Computed values

Compound; Space group; Case; Functional; Remark; Result; experimental value
SrMnTiSe4; Imma; -3% biaxial strain in the (001) plane; GGA-PBEsol; -; V/N 24 Å^3/atom; -
Na2ScBiSb; P4/nmm; +1.6% biaxial strain in the (001) plane; GGA-PBEsol; -; "length of lattice vector a 4.299 Å; lattice parameter c 16.78 Å; crystal density 4.517 g/cm3; avg. NN distance r_NN 3.077 Å; shortest bond length from Bi to its first coordination sphere 3.050 Å; longest Bi–X distance (X = first-shell neighbor) 3.486 Å"; -
TaV3O8; Cmmm; -0.8% biaxial strain in the (100) plane; GGA-PBEsol; doubtful: the average over energy may be far from the value at the Fermi level itself, and can even change the other way; "electronic density of states near the Fermi level (within about 0.4 eV) 0.417 states/eV per atom; spin polarization P close to the Fermi level 83.95 %"; -
Co4FePt3; I4/mmm; +1% biaxial strain in the (001) plane; r2SCAN+rVV10; -; "D(E_F) 0.834 states/eV per atom; highest spin moment of any atom 3.199 Bohr magnetons"; -
V2WMoTe8; P-6m2; -; r2SCAN+rVV10; -; highest spin moment of any atom 1.202 Bohr magnetons; -
SnGe2C3; Cc; P1 order; GGA-PBEsol; -; effective mass of electrons 0.32 m_e; -
w-BN; P63mc; -1% biaxial strain in the (11-20) plane; GGA-PBEsol; -; static dielectric constant ε_0 7; unstrained BN (phase not stated): static permittivity = 4 (ceramic, hot-pressed, approximate)
beta-SbO2; C2/c; +3% uniaxial strain along [100]; PBE+D4; -; calculated minimum vertical band gap 1.915 eV; unstrained SbO2 (Pna21): band gap = 3.26 eV (powder, UV-vis absorption at room temperature)
W3VS7Se; P3m1; +1.2% biaxial strain in the (0001) plane; PBE+D3(BJ); -; lattice strain perpendicular to the (0001) planes -0.369 %; -
RhNiAl2; P4/mmm; -; LAK; doubtful: it includes the strain energy of another functional's geometry; E_form -0.8 eV atom⁻¹; -
Ti3HfCN3; R3m; -; AM05; -; electronic density of states near the Fermi level (within about 0.2 eV) 0.359 states/eV per atom; -
TmAgGe; P-62m; -4.5% biaxial strain in the (0001) plane; MACE-MPA-0 (machine-learned potential); -; V/N 19 Å^3/atom; -
B1 ScN; -; -; GGA-PBEsol; without LO-TO splitting; highest optical phonon frequency at Γ 304 cm⁻¹; ScN (Fm-3m): highest zone-centre phonon = 340.7 cm⁻¹ (film, spectroscopic ellipsometry)
Ba2GaSbO6; P4/mmm; -; r²SCAN; -; V/N 13 Å^3/atom; -
ordered In0.5Al0.5N; P3m1; -4.5% uniaxial strain along [0001]; PBE0@PBE; -; calculated minimum vertical band gap 3.005 eV; In0.5Al0.5N (alloy, wurtzite, P63mc): optical gap = 2.56 eV (film, sputtered on sapphire, degenerate n-type 10^20-10^21 cm-3, Burstein-Moss shifted)
KCdSb; P4/nmm; +3% biaxial strain in the (001) plane; PET-OMat-S (machine-learned potential); -; "strain-induced change in total energy 7.190 meV/atom; mean in-plane stress σ_∥ (positive = tensile) 1.068 GPa"; -
TaTi2Al6; C222; -; PET-OMat-S (machine-learned potential); without LO-TO splitting; highest optical phonon frequency at Γ 335 cm⁻¹; -
ordered MgS0.2Te0.8; R3m; -; PET-OMat-S (machine-learned potential); without LO-TO splitting; highest optical phonon frequency at Γ 354 cm⁻¹; -
CuCoSeTe; -; sheet, on the lattice of FeCoSeTe; revPBE; -; calculated band gap E_g 0.0 eV; -
alpha-Zr; P63/mmc; -; GGA-PBE; -; lowest ω_opt(Γ) (< 0 if imaginary) 75.43 cm⁻¹; -
ZnTe; F-43m; +3% uniaxial strain along [110]; bond-order (force field); -; "strain-induced change in total energy 3.957 meV/atom; σ (uniaxial, tension positive) 1.466 GPa"; -
Ti4CN3; Cmmm; +1% biaxial strain in the (100) plane, other dimensions held; GFN1-xTB (tight binding); -; "strain-induced change in total energy 3.780 meV/atom; mean in-plane stress σ_∥ (positive = tensile) 5.383 GPa"; -
Pb2AlTaO6; Fm-3m; -; r2SCAN+rVV10; -; V/N 12 Å^3/atom; -
Cu2MnGeO4; Pc; -; r²SCAN; -; highest spin moment of any atom 4.460 Bohr magnetons; -